Calculated properties

At the DFT (LDA) level, Bi3SbSeTe5 [Cm] shows a computed smallest direct gap of 0.223 eV.

At the DFT-PBEsol level, monoclinic AlBN₂(010) [Cm] (4.1 Å thick film) shows a computed smallest direct gap of 1.473 eV.

According to DFT-r2SCAN, chalcopyrite copper thiogallate(110) (7.5 Å thick film) has a computed smallest direct gap of 1.785 eV. In the lab, bulk CuGaS2 (I-42d) shows a band gap of 2.43 eV.

At the HSEsol level, the (100) surface of Pb4Se3Te [C2/m] (21.4 Å film) shows a computed smallest direct gap of 0.975 eV.

At the HSE06@PBE level, a nanosheet of monoclinic ZrHf₂SSe₅ [Cm] (number of layers: 2) shows a computed smallest direct gap of 1.633 eV.

According to DFT-PBE, the (100) surface plane of orthorhombic BaTa₂O₆ (barium metatantalate) [Pbam] (9.1 Å thick film) has a computed smallest direct gap of 3.518 eV. When bulk BaTa2O6 (tetragonal, P4/mbm) is measured, the band gap is 3.8 eV.

According to r2SCAN+D3(BJ)-ATM, monoclinic BiSbTe₃ [Cm] has a computed smallest direct gap of 0.265 eV.

According to HSE06@PBE, orthorhombic HInO₂(110) [Pmn2₁] (13.6 Å thick film) has a computed smallest direct gap of 2.837 eV. Experiment gives HInO2 (Pmn21) an optical gap of 3.7 eV (at an unstated temperature, by diffuse reflectance, on a powder).

According to HSE06@PBE, a (110)-oriented slab of CdTe (cadmium(II) telluride) (with a thickness of about 9 Å) has a computed smallest direct gap of 2.013 eV.

At the PBE0 level, 4H-germanium(0001) (19.7 Å layer with hydrogen surface passivation) shows a computed smallest direct gap of 1.408 eV.

At the SCAN level, a (10-10) film of Al6C3SeS2 (about 10 Å thick ({11-20} on the underlying hexagonal axes), with Ga for the outermost Al) shows a computed smallest direct gap of 1.720 eV.

At the HSE06@PBE level, cubic Na₃AsS₄ (sodium tetrathioarsenate) [I-43m] shows a computed smallest direct gap of 2.522 eV.

According to HSE03, the (11-20) surface of Si3Ge2Sn [P3m1] (8.1 Å film, hydrogen-capped) has a computed smallest direct gap of 1.620 eV.

At the DFT-PBEsol level, α-sodium vanadium trioxide shows a computed smallest direct gap of 3.304 eV. Measurements on it find a band gap of 3.1 eV (powder, 295 K, diffuse reflectance).

According to PBE+D3(BJ), orthorhombic ordered Cd₀.₅Hg₀.₅S(100) [Pmn2₁] (12.7 Å thick film) has a computed smallest direct gap of 1.100 eV.

At the HSE06@PBE level, trigonal Ga₂AlAs₃(11-20) [P3m1] (6.0 Å thick film) shows a computed smallest direct gap of 1.265 eV.